DFT results

compound, space group, case, observed, method, remark, theoretical band gap E_g [eV]
HfGe, Fm-3m, "(001) surface, 16.1 Å film", "bulk HfGe (Pnma): band gap 0 eV (metallic, no gap)", DFT-HSE06, -, 0.00
TaPt₂Ni, Pmmn, -, -, HSEsol+SOC, -, 0.00
rocksalt PbTe(110) surface, Fm3̄m, 6.8 Å film, bulk PbTe (Fm-3m): band gap 0.31 eV (direct), r2SCAN+rVV10, doubtful: the gap is so narrow that the bands may be crossed or inverted, 0.08
HfAuCuZn, F-43m, "(110) surface, 4.5 Å film", -, DFT-PBEsol, -, 0.00
Ag₅Se(101̄0) surface, P6̄2m, 17.5 Å film, -, DFT-HSE06, -, 0.00
TaRuO₄, I4₁md, -, -, DFT-HSE06, doubtful, 1.45
LaAg2Si2, I4/mmm, "(100) surface, 6.4 Å film", -, r2SCAN+D3(BJ)+SOC, -, 0.00
Sc₂Mn₃ZnCd₃, Cm, -, -, DFT-PBEsol, -, 0.00